Calculated properties

[PBE] hexagonal ZrHf (P-6m2), (11-20) surface, 4.8-Å-thick slab: density of states N(E) averaged over approximately E_F ± 0.2 eV = 1.267 states/eV per atom
[PBEsol] TaZrHfS₆, isolated sheet (remark: doubtful): density of states N(E) averaged over approximately E_F ± 0.4 eV = 0.324 states/eV per atom
[PBE] trigonal SnPb₃Mg₂S₆ (P3m1), neutral vacant Mg site (Va_{Mg}) (site 1 of 2), pure-element reservoirs, 36-atom supercell: E_form = 2.66 eV
[PBEsol] cubic TiH (Fm-3m): density of states N(E) averaged over approximately E_F ± 0.4 eV = 0.861 states/eV per atom
[PBEsol] tetragonal WGe₂ (I4/mmm), (1 1 0) surface, 4.7-Å-thick slab: density of states N(E) averaged over approximately E_F ± 0.2 eV = 0.922 states/eV per atom
[r²SCAN] tetragonal AlNaGe (P4/nmm), (1 0 0) surface, 10.4-Å-thick slab: surface formation energy = 0.66 J/m²
[r2SCAN+SOC] hexagonal Al₆ThLu (P-6m2), neutral C in an interstitial position (Cᵢ), pure-element reservoirs, 24-atom supercell (remark: doubtful: it includes the strain energy of another functional's geometry): E_form = 1.03 eV
[PBEsol] orthorhombic GaInPAs (Pmn2₁): theoretical bandgap energy = 0.17 eV
[PBEsol] rhombohedral GaInLi₃ (R3m), (11-20) surface, 9.0-Å-thick slab: surface formation energy = 0.77 J/m²
[PBE] monoclinic SnGeTe₂ (Cm), (0 1 0) surface, 8.6-Å-thick slab (remark: doubtful: it includes the strain energy of another functional's geometry): surface formation energy = 0.19 J/m²
[PBEsol] ThRhAl (P-62m): formation energy per atom = -0.88 eV per atom
[PBE] HfTi2N3 (P-3m1), (10-10) surface, 8.0 Å film: density of states N(E) averaged over approximately E_F ± 0.2 eV = 0.514 states/eV per atom
[PW91] 4H hexagonal Ag, (0001) surface, 11.8-Å-thick slab: theoretical bandgap energy = 0.00 eV; vs lab value: bulk Ag (Fm-3m): band gap 0 eV (a metal, no gap)
[PBEsol] tetragonal TiSb₂ (I4/mcm), (1 0 1) surface, 6.5-Å-thick slab: surface formation energy = 1.09 J/m²
[PBE] rhombohedral Sn₂ZrCu₂Ca (R3m), (11-20) surface, 6.7-Å-thick slab: density of states N(E) averaged over approximately E_F ± 0.2 eV = 0.803 states/eV per atom
[PBE] orthorhombic CdLa₂Si (Amm2), (0 1 0) surface, 9.1-Å-thick slab: density of states N(E) averaged over approximately E_F ± 0.2 eV = 1.186 states/eV per atom
[revTPSS] SnGeO4 (Cmmm), (100) surface, 12.9 Å film: electron affinity = 7.06 eV
[PBE+D3(BJ)] monoclinic Zn₃MgO₄ (Cm), (0 1 0) surface, 8.1-Å-thick slab: theoretical minimum direct band gap = 1.744 eV; vs lab value: Zn3MgO4 (alloy, P63mc): band gap 3.83 eV (film, optical absorption)
[PBEsol] trigonal Ga₂BSbAs₂ (P3m1), (11-20) surface, 9.7-Å-thick slab: VBM depth below vacuum = 4.80 eV
[LDA] FeB-type TiSi (Pnma), (010) surface, 5.4 Å film: surface formation energy = 2.28 J/m²
[PBE] YCuOTe (P3m1), (11-20) surface, 4.0 Å film: surface formation energy = 0.18 J/m²
[PBE] Ga₂Se₃, thin (010)-oriented layer, ~12 Å thick, outermost Se replaced by Te: electron affinity = 4.05 eV
[HSEsol] monoclinic BiScLi₂S₄ (C2/m): theoretical minimum direct band gap = 2.735 eV
[PBEsol] cubic GeSi₇ (P-43m), neutral vacant Ge site (Va_{Ge}), 32-atom supercell: mean outward NN displacement Δr around the defect = -0.203 Å, largest displacement magnitude among host-lattice atoms = 0.203 Å
[PBE] monoclinic Ga₄In₃As₇ (Cm), neutral vacant As site (Va_{As}) (site 1 of 7), 42-atom supercell (remark: doubtful: the moment doesn't fit the electron count, so bands are partly filled on this k-mesh): theoretical gap between the highest occupied and lowest unoccupied levels = 0.000 eV
[PBE+D3(BJ)] monoclinic Ga₄SeS₃ (Cm) (remark: without LO-TO splitting): highest optical phonon frequency at Γ = 361 cm^-1
[PBE+D3(BJ)] trigonal W₄Se₅Te₃ (P3m1), neutral Se on the W site (Se_{W}) (site 4 of 4), 36-atom supercell: theoretical gap between the highest occupied and lowest unoccupied levels = 0.000 eV
[MACE-MPA-0 (machine-learned potential)] orthorhombic NbTa (Cmmm): formation energy per atom = -0.01 eV per atom
[PBE+D3(BJ)] rhombohedral BiSbSeTe₂ (R3m): lattice parameter a = 4.243 Å, unit cell dimension c = 29.50 Å
[PBE] AlB2-type Ga₂Ca, (11-20) surface, 8.6-Å-thick slab: surface formation energy = 0.95 J/m²
[HSEsol] rhombohedral NaKI₂ (R-3m), (11-20) surface, 4.7-Å-thick slab: theoretical bandgap energy = 4.61 eV
[PBE] CoNiAl2 (Pmm2), (110) surface, 8.7 Å film: density of states N(E) averaged over approximately E_F ± 0.2 eV = 0.889 states/eV per atom